DFT results

formula & space group & system & functional & remark & result & observed \\
\hline
VReIr$_{6}$ & P-6m2 & +0.75% biaxial strain parallel to (10-10) & DFT-PBE & - & c lattice constant 4.410 Å; crystal density 19.98 g/cm³; average distance from each atom to its closest neighbor 2.712 Å; shortest V nearest-neighbour distance 2.711 Å; maximum first-shell bond length around vanadium 2.767 Å; lattice strain Δd/d$_{0}$ of the (10-10) planes -0.476 % & - \\
InPO3 & R3m & +0.75% uniaxial strain along [11-20] & rev-vdW-DF2 & - & c lattice constant 6.789 Å; crystal density 5.376 g/cm³; average distance from each atom to its closest neighbor 1.683 Å; shortest P nearest-neighbour distance 1.542 Å; maximum first-shell bond length around phosphorus 1.543 Å; ⟨ε$_{⊥}$⟩ -0.163 % & - \\
2H-AuAlO$_{2}$ & - & +1% biaxial strain parallel to (0001) & DFT-PBEsol & doubtful & c lattice constant 12.23 Å & - \\
Ba$_{2}$MnFeO$_{6}$ & P4/mmm & ε_[100] = -0.8%, uniaxial & DFT-PBEsol & - & c lattice constant 7.825 Å; crystal density 6.755 g/cm³; average distance from each atom to its closest neighbor 2.104 Å; shortest O nearest-neighbour distance 1.934 Å; maximum first-shell bond length around oxygen 1.964 Å; ⟨ε$_{⊥}$⟩ 0.249 % & - \\
Li$_{2}$AlGa$_{2}$As & P3m1 & +3% biaxial strain parallel to (10-10) & DFT-PBEsol & - & c lattice constant 6.971 Å; crystal density 3.804 g/cm³; average distance from each atom to its closest neighbor 2.648 Å; shortest Li nearest-neighbour distance 2.762 Å; maximum first-shell bond length around lithium 3.160 Å; lattice strain Δd/d$_{0}$ of the (10-10) planes -2.291 % & - \\
Fe$_{2}$O$_{3}$ & R-3c & -0.8% biaxial strain parallel to (0001) & DFT-PBEsol & doubtful: the cells may be in different spin or electronic states, so their differences needn't come from the stated change & c lattice constant 13.36 Å; crystal density 6.247 g/cm³; average distance from each atom to its closest neighbor 1.865 Å; shortest O nearest-neighbour distance 1.865 Å; maximum first-shell bond length around oxygen 1.958 Å; lattice strain Δd/d$_{0}$ of the (0001) planes 0.717 % & unstrained Fe2O3 (corundum-type alpha, R-3c): a = 5.036, c = 13.751 Å (hexagonal setting, powder XRD); unstrained Fe2O3 (haematite (α), R-3c): density = 5.3 g/cm³ \\
SnSiGe2 & P-4m2 & -1% uniaxial strain along [100] & DFT (LDA) & - & c lattice constant 5.813 Å; crystal density 5.066 g/cm³; average distance from each atom to its closest neighbor 2.456 Å; shortest Ge nearest-neighbour distance 2.412 Å; maximum first-shell bond length around germanium 2.582 Å; ⟨ε$_{⊥}$⟩ 0.228 % & - \\
PbTiO$_{3}$ & R3m & - & DFT-PBE & doubtful & c lattice constant 7.041 Å & - \\
tetragonal BaTiO$_{3}$ & - & - & DFT-PBE & doubtful & c lattice constant 4.186 Å & a = 3.99, c = 4.03 Å (tetragonal perovskite, 298 K, diffraction) \\
Si$_{3}$CGe$_{2}$ & P3m1 & -0.5% biaxial strain parallel to (10-10) & DFT-PBEsol & - & c lattice constant 9.034 Å; crystal density 3.886 g/cm³; average distance from each atom to its closest neighbor 2.141 Å; shortest Ge nearest-neighbour distance 2.296 Å; maximum first-shell bond length around germanium 2.368 Å; lattice strain Δd/d$_{0}$ of the (10-10) planes 0.376 % & - \\
CdHgTe2 & P-4m2 & +2% uniaxial strain along [100] & DFT-PBEsol & - & c lattice constant 6.390 Å; crystal density 6.813 g/cm³; average distance from each atom to its closest neighbor 2.819 Å; shortest Hg nearest-neighbour distance 2.824 Å; maximum first-shell bond length around mercury 2.832 Å; ⟨ε$_{⊥}$⟩ -0.708 % & - \\
Sr2ZrTiO6 & I4/m & -1.5% uniaxial strain along [110] & DFT (r2SCAN) & - & c lattice constant 8.147 Å; crystal density 5.307 g/cm³; average distance from each atom to its closest neighbor 2.101 Å; shortest Ti nearest-neighbour distance 1.939 Å; maximum first-shell bond length around titanium 1.982 Å; ⟨ε$_{⊥}$⟩ 0.314 % & - \\
Pb$_{2}$HfSnO$_{6}$ & I4/m & +1.6% biaxial strain parallel to (100) & DFT-PBEsol & - & c lattice constant 8.387 Å; crystal density 9.729 g/cm³; average distance from each atom to its closest neighbor 2.187 Å; shortest Pb nearest-neighbour distance 2.654 Å; maximum first-shell bond length around lead 3.207 Å; lattice strain Δd/d$_{0}$ of the (100) planes -1.406 % & - \\
In$_{3}$GaO$_{6}$ & R3 & -2.4% biaxial strain parallel to (11-20) & DFT-PBEsol & - & c lattice constant 13.88 Å; crystal density 7.309 g/cm³; average distance from each atom to its closest neighbor 2.026 Å; shortest In nearest-neighbour distance 2.085 Å; maximum first-shell bond length around indium 2.288 Å; lattice strain Δd/d$_{0}$ of the (11-20) planes 2.168 % & - \\
BaCaTi2O6 & Pmm2 & - & DFT-PBE & doubtful & c lattice constant 4.382 Å & - \\
Sn3PO4F3 & R3 & -0.8% uniaxial strain along [1-100] & DFT-PBE & - & c lattice constant 4.724 Å; crystal density 4.096 g/cm³; average distance from each atom to its closest neighbor 1.865 Å; shortest F nearest-neighbour distance 2.121 Å; maximum first-shell bond length around fluorine 2.330 Å; ⟨ε$_{⊥}$⟩ 0.137 % & unstrained Sn3PO4F3 (R3): a = 11.87, c = 4.69 Å (diffraction) \\
ZnPbO$_{2}$ & P4mm & ε_[100] = +1%, uniaxial & rev-vdW-DF2 & - & c lattice constant 4.073 Å; crystal density 7.724 g/cm³; average distance from each atom to its closest neighbor 2.115 Å; shortest O nearest-neighbour distance 2.020 Å; maximum first-shell bond length around oxygen 2.048 Å; ⟨ε$_{⊥}$⟩ -0.483 % & - \\
PbHgS$_{2}$ & R3m & - & DFT-PBE & doubtful & c lattice constant 23.63 Å & - \\
Ba$_{2}$TiRuO$_{6}$ & P4/mmm & +1% biaxial strain parallel to (100) & DFT-PBE & - & c lattice constant 8.199 Å; crystal density 6.506 g/cm³; average distance from each atom to its closest neighbor 2.175 Å; shortest Ti nearest-neighbour distance 1.992 Å; maximum first-shell bond length around titanium 2.030 Å; lattice strain Δd/d$_{0}$ of the (100) planes -0.852 % & - \\
ScZnInO$_{4}$ & R3m & +2.25% biaxial strain parallel to (11-20) & DFT (r2SCAN) & - & c lattice constant 27.04 Å; crystal density 5.278 g/cm³; average distance from each atom to its closest neighbor 2.048 Å; shortest Sc nearest-neighbour distance 1.969 Å; maximum first-shell bond length around scandium 2.167 Å; lattice strain Δd/d$_{0}$ of the (11-20) planes -2.097 % & - \\
IrCo2Pt & I-4m2 & -0.5% biaxial strain in the (100) plane & DFT-PBEsol & - & c lattice constant 7.412 Å; crystal density 16.83 g/cm³; average distance from each atom to its closest neighbor 2.593 Å; shortest Pt nearest-neighbour distance 2.593 Å; maximum first-shell bond length around platinum 2.611 Å; lattice strain Δd/d$_{0}$ of the (100) planes 0.557 % & - \\
K$_{3}$NaS$_{2}$O$_{8}$ & P-3m1 & +2.4% biaxial strain parallel to (10-10) & DFT-PBEsol & - & c lattice constant 7.468 Å; crystal density 2.630 g/cm³; average distance from each atom to its closest neighbor 1.816 Å; shortest Na nearest-neighbour distance 2.329 Å; maximum first-shell bond length around sodium 2.418 Å; lattice strain Δd/d$_{0}$ of the (10-10) planes -1.376 % & unstrained K3NaS2O8 (P-3m1): a = 5.635, c = 7.254 Å (single crystal, 90 K, single-crystal X-ray diffraction); unstrained K3NaS2O8 (glaserite (aphthitalite), P-3m1): density = 2.7 g/cm³ \\
InGa$_{3}$Se$_{2}$S$_{2}$ & P3m1 & +1.2% biaxial strain parallel to (10-10) & PBE+D3(BJ) & - & c lattice constant 16.08 Å; crystal density 4.602 g/cm³; average distance from each atom to its closest neighbor 2.454 Å; shortest S nearest-neighbour distance 2.389 Å; maximum first-shell bond length around sulfur 2.511 Å; lattice strain Δd/d$_{0}$ of the (10-10) planes -0.441 % & - \\
Bi$_{2}$Sb$_{2}$Se$_{3}$Te$_{3}$ & R3m & -2% biaxial strain parallel to (0001) & PBE+D3(BJ) & - & c lattice constant 59.56 Å; crystal density 7.283 g/cm³; average distance from each atom to its closest neighbor 2.964 Å; shortest Sb nearest-neighbour distance 2.962 Å; maximum first-shell bond length around antimony 2.997 Å; lattice strain Δd/d$_{0}$ of the (0001) planes 2.150 % & - \\